First-principles data

Calculations on Zn2SeTe (space group R3m) (under +0.5% of biaxial strain in the (0001) plane ({111} on the underlying cubic axes)) with HSEsol yield a computed maximum bandgap in the neighbourhood of the Fermi energy of 1.549 eV and a computed E_LUMO − E_HOMO of 1.549 eV. Experiment gives unstrained ZnSe0.5Te0.5 (alloy, F-43m) a band gap of 2.3 eV. With PBE0@PBE, we obtain for C substituting for N (site 2 of 4) in GeSi2N4 (space group P21/m) (1 in 16) (remark: doubtful) a computed maximum bandgap in the neighbourhood of the Fermi energy of 2.785 eV. With LAK, we obtain for a neutral aluminum-on-antimony antisite defect in ordered AlAs0.5Sb0.5 (space group R3m) (supercell of 28 atoms) a computed maximum bandgap in the neighbourhood of the Fermi energy of 0.582 eV and a computed E_LUMO − E_HOMO of 0.000 eV. With DFT (PBE), we obtain for a neutral magnesium-on-zinc antisite defect (site 2 of 4) in ordered Mg0.5Zn0.5O (space group P3m1) (supercell of 48 atoms) a computed maximum bandgap in the neighbourhood of the Fermi energy of 1.606 eV and a computed E_LUMO − E_HOMO of 1.606 eV. As measured, Mg0.5Zn0.5O (alloy) has a band gap of 4.5 eV (film, metastable solid solution). Calculations on ordered Sn0.75Si0.25C (space group P-43m) with HSE06@PBE yield a computed maximum bandgap in the neighbourhood of the Fermi energy of 2.474 eV and a computed E_LUMO − E_HOMO of 2.474 eV. Calculations on a neutral S-on-Se antisite (site 1 of 2) in Pb8SSe3Te4 (space group C2/m) (32-atom cell) with HSE06@PBE yield a computed maximum bandgap in the neighbourhood of the Fermi energy of 0.804 eV and a computed E_LUMO − E_HOMO of 0.804 eV. With HSE06@PBE, we obtain for a nitrogen-for-oxygen substitution (next to 2 Ta) in K2TaSbO6 (space group P4/mmm) (x_N = 3.33%) a computed maximum bandgap in the neighbourhood of the Fermi energy of 1.711 eV, a computed E_LUMO − E_HOMO of 1.711 eV, a net spin magnetisation per cell of 1 μB and a largest local magnetic moment (spin contribution) of 0.266 μB. With HSE06+D3(BJ), we obtain for Sb substituting for Si in ZnSnSi2O7 (space group C2) (1 in 6) a computed maximum bandgap in the neighbourhood of the Fermi energy of 2.801 eV, a computed E_LUMO − E_HOMO of 0.766 eV and a largest local magnetic moment (spin contribution) of 0.166 μB. Calculations on TiO2-II (space group Pbcn) with hybrid DFT (HSE06) yield a computed maximum bandgap in the neighbourhood of the Fermi energy of 4.217 eV and a computed E_LUMO − E_HOMO of 4.217 eV. When TiO2 (Pbcn) is measured, the band gap is 3.18 eV (powder, nanostructure, valence-loss EELS and UV-VIS diffuse reflectance). Calculations on a neutral oxygen-site vacancy (next to 2 Al and 1 Ga) in InGa2AlO6 (space group Cm) (supercell of 30 atoms) with DFT (LDA) yield a computed maximum bandgap in the neighbourhood of the Fermi energy of 1.219 eV and a computed E_LUMO − E_HOMO of 1.219 eV. With BLYP, we obtain for a neutral cadmium-site vacancy in MgCdZnO3 (space group P3m1) (supercell of 24 atoms) a computed maximum bandgap in the neighbourhood of the Fermi energy of 1.252 eV and a computed E_LUMO − E_HOMO of 0.000 eV. Calculations on α-GeTe (space group R3m) (under +1% of biaxial strain in the (0001) plane) with HSE06@PBE yield a computed maximum bandgap in the neighbourhood of the Fermi energy of 0.699 eV and a computed E_LUMO − E_HOMO of 0.699 eV. Measurements on unstrained GeTe (R3m) find an optical gap of 0.5 eV. With DFT (PBE), we obtain for a neutral phosphorus-site vacancy (site 1 of 2) in ordered AlP0.4As0.6 (space group Cm) (supercell of 30 atoms) a computed maximum bandgap in the neighbourhood of the Fermi energy of 0.717 eV and a computed E_LUMO − E_HOMO of 0.000 eV. With HSE06@PBE, we obtain for SnSSe (space group P3m1) a computed maximum bandgap in the neighbourhood of the Fermi energy of 1.059 eV and a computed E_LUMO − E_HOMO of 1.059 eV. Measurements on SnSSe (alloy, P-3m1) find a band gap of 1.59 eV (nanostructure, diffuse reflectance). Calculations on a neutral In-on-Ga antisite (site 1 of 2) in In2GaAlN4 (space group Cm) (32-atom cell) with PBE+D3 yield a computed maximum bandgap in the neighbourhood of the Fermi energy of 0.545 eV and a computed E_LUMO − E_HOMO of 0.545 eV. Calculations on a neutral germanium-site vacancy in Zn2SnGeO6 (space group R3) (supercell of 40 atoms) with DFT (PBEsol) yield a computed maximum bandgap in the neighbourhood of the Fermi energy of 1.485 eV and a computed E_LUMO − E_HOMO of 0.000 eV. Calculations on BaSr2Ti3O9 (space group P-3m1) with PBE0 yield a computed maximum bandgap in the neighbourhood of the Fermi energy of 4.071 eV and a computed E_LUMO − E_HOMO of 4.071 eV. Calculations on Sc2GaN3 (space group I4/mmm) with MS2 yield a computed maximum bandgap in the neighbourhood of the Fermi energy of 0.800 eV and a computed E_LUMO − E_HOMO of 0.800 eV. Calculations on a neutral aluminum-on-indium antisite defect in ordered In0.5Al0.5N (space group Pmn21) (supercell of 32 atoms) with HSE06@PBE yield a computed maximum bandgap in the neighbourhood of the Fermi energy of 2.201 eV and a computed E_LUMO − E_HOMO of 2.201 eV. When In0.5Al0.5N (alloy, wurtzite, P63mc) is measured, the optical gap is 2.56 eV (film, sputtered on sapphire, degenerate n-type 10^20-10^21 cm-3, Burstein-Moss shifted). Calculations on zinc-blende tin carbide (space group F-43m) with DFT (PBE) yield a computed maximum bandgap in the neighbourhood of the Fermi energy of 0.617 eV and a computed E_LUMO − E_HOMO of 0.617 eV. With PBE0, we obtain for BeSO4 (beryllium sulfate) (space group I-4) a computed maximum bandgap in the neighbourhood of the Fermi energy of 9.575 eV and a computed E_LUMO − E_HOMO of 9.575 eV. Calculations on Sn3S5Se (space group P3m1) with r2SCAN+D3(BJ) (remark: doubtful: the k-points may have missed a band edge, or a crossing of bands) yield a computed maximum bandgap in the neighbourhood of the Fermi energy of 1.100 eV and a computed E_LUMO − E_HOMO of 1.100 eV. With DFT (PBEsol), we obtain for a neutral Cu interstitial in CdZrN2 (space group R-3m) (28-atom cell) a computed maximum bandgap in the neighbourhood of the Fermi energy of 1.651 eV and a computed E_LUMO − E_HOMO of 0.000 eV. Calculations on a silicon-for-phosphorus substitution in HfPN3 (space group Amm2) (1 of 6 replaced) with hybrid DFT (HSE06) yield a computed maximum bandgap in the neighbourhood of the Fermi energy of 2.074 eV and a computed E_LUMO − E_HOMO of 0.000 eV. With HSE03, we obtain for a lead-for-bismuth substitution (site 2 of 2) in a sheet of Bi2InSbTe6 (1 of 4 replaced) a computed maximum bandgap in the neighbourhood of the Fermi energy of 0.577 eV and a computed E_LUMO − E_HOMO of 0.000 eV. Calculations on a neutral tellurium-site vacancy in WSeTe (space group P-3m1) (supercell of 24 atoms) with DFT (LDA) yield a computed maximum bandgap in the neighbourhood of the Fermi energy of 0.215 eV and a computed E_LUMO − E_HOMO of 0.215 eV. With mBJ, we obtain for a mercury-for-silver substitution in CsKAgScCl6 (space group F-43m) (1 of 4 replaced) a computed maximum bandgap in the neighbourhood of the Fermi energy of 1.810 eV and a computed E_LUMO − E_HOMO of 0.000 eV. Calculations on Be substituting for Li in LiCr3O8 (space group Pnnm) (1 in 4) with HSE03 (remark: not the ground state) yield a computed maximum bandgap in the neighbourhood of the Fermi energy of 1.446 eV, a computed E_LUMO − E_HOMO of 0.031 eV, a net spin magnetisation per cell of 13 μB and a largest local magnetic moment (spin contribution) of 2.380 μB. Calculations on a neutral boron-on-phosphorus antisite defect in AlBNP (space group P-6m2) (48-atom supercell, +1.5% in-plane biaxial strain, (0001)-oriented in the ordered crystal's frame) with PBE+D3(BJ) yield a computed maximum bandgap in the neighbourhood of the Fermi energy of 0.423 eV and a computed E_LUMO − E_HOMO of 0.118 eV. Calculations on an aluminum-for-magnesium substitution in MgCdSn2O6 (space group R3) (1 of 4 replaced) with DFT (PBEsol) yield a computed maximum bandgap in the neighbourhood of the Fermi energy of 1.487 eV and a computed E_LUMO − E_HOMO of 0.000 eV. Calculations on a silver-for-palladium substitution in Cs4PdPtC4 (space group P-3m1) (1 of 4 replaced) with hybrid DFT (HSE06) yield a computed maximum bandgap in the neighbourhood of the Fermi energy of 1.646 eV, a computed E_LUMO − E_HOMO of 0.000 eV and a largest local magnetic moment (spin contribution) of 0.038 μB. Calculations on Ba2ZrSnO6 (space group P4/mmm) with RPBE yield a computed maximum bandgap in the neighbourhood of the Fermi energy of 3.176 eV and a computed E_LUMO − E_HOMO of 3.176 eV. As measured, BaZr0.5Sn0.5O3 (alloy, Pm-3m) has a band gap of 4.2 eV (UV-vis diffuse reflectance at room temperature).